Calculated properties

Task: estimate the r2SCAN result for CeSi (cerium monosilicide) in Pnma, orthorhombic (remark: the magnetic order is undecided).
Answer: net magnetic moment 0.73 μB per atom
Experimentally, it has a saturation moment per atom of 0.875 μB (orthorhombic FeB-type, single crystal).

Q: What does r²SCAN+U give for CuV5O12 in C2 (remark: the magnetic order is undecided)?
A: The largest atomic moment is 1.45 μB, the magnetisation is 0.10 T and the lead of parallel spins over the best other order is 1 meV per magnetic atom.

Q: What does r2SCAN give for monoclinic hafnium(IV) oxide in P21/c, monoclinic?
A: The density is 10.14 g/cm³, the energy above competing phases is -394 meV/atom and the cohesive energy is 7.85 eV/atom.
In experiments on it, the density is 10.108 g/cm³ (monoclinic, baddeleyite type, 298 K, X-ray density) and the cohesive energy is 7.6959 eV per atom (monoclinic, 0 K).

Task: estimate the r²SCAN+U result for CoAl3O6 in R3, rhombohedral.
Answer: density 4.60 g/cm³ and energy above competing phases 23 meV/atom

Q: What does r²SCAN, on the structure from HSE06 give for TbCu3Te3 in R-3, rhombohedral?
A: The electronic permittivity in r2SCAN is 11.97.

Q: What does the Boltzmann equation for a metal (on r²SCAN's electron-phonon coupling, with PBEsol's spin-orbit correction) give for rock-salt hafnium(IV) carbide (spin-orbit: if heavy)?
A: The phonon-limited resistivity at 300 K is 14.88 μΩ cm, the phonon-limited resistivity at 300 K along the best direction in r2SCAN, with any correction for spin-orbit coupling is 14.88 μΩ cm, the ratio of the highest to the lowest resistivity by direction in r2SCAN, with any correction for spin-orbit coupling is 1.00, the mean free path of electrons at 300 K in r2SCAN, with any correction for spin-orbit coupling is 25.3 nm and the Drude lifetime of the electrons at 300 K in r2SCAN, with any correction for spin-orbit coupling is 28.8 fs.
Experimentally, it has a resistivity of 37 μΩ cm (295 K, handbook value).

Q: What does r²SCAN+U give for SrCa3O4(101) in C2/m, monoclinic?
A: The surface energy is 0.72 J/m².

Task: estimate the r²SCANh result for LiNb10O18 in P21/c.
Answer: formation energy -2.68 eV per atom